## monoclinic La2YCu3O6 (C2/m, No. 12)
hybrid DFT (HSE06) results
computed bandgap energy: 3.98 eV

## cubic barium hexafluorosilicate (Fm-3m, No. 225)
LDA+SOC results
computed bandgap energy: 6.71 eV

## monoclinic C3H6S (P2_1/c, No. 14)
r2SCAN+D4 results
computed bandgap energy: 2.07 eV

## tetragonal Ta8Ni3Pt (P422, No. 89)
hybrid DFT (HSE06) results
computed bandgap energy: 0.00 eV

## TaW2C2 (P63/mmc)
DFT (PBEsol) results
computed bandgap energy: 0.00 eV

## orthorhombic SrIrO3 (Imma, No. 74)
hybrid DFT (HSE06) results
computed bandgap energy: 0.00 eV
experiment: SrIrO3 (Pnma): band gap = 0 eV (a metal, no gap)

## trigonal NbW3Se5Te3 (P3m1, No. 156), +3% [0001] uniaxial strain
rVV10 results
computed bandgap energy: 0.00 eV

## monoclinic La3Au2Pb4 (C2/m, No. 12)
HSEsol results
computed bandgap energy: 0.00 eV

## B2 CoGa (Pm-3m), +3.6% uniaxial strain along [001]
hybrid DFT (HSE06) results
computed bandgap energy: 0.00 eV

## carbon dioxide-III
TASK results
computed bandgap energy: 9.15 eV

## orthorhombic Zr6AlCrO2 (Amm2, No. 38), under 8 GPa
WC results
computed bandgap energy: 0.00 eV

## cyclohexasulfur (sulfur)
GW (G0W0 from PBEsol) results
computed bandgap energy: 3.82 eV
experiment: S (native sulfur, Fddd): band gap = 2.6 eV (approximate)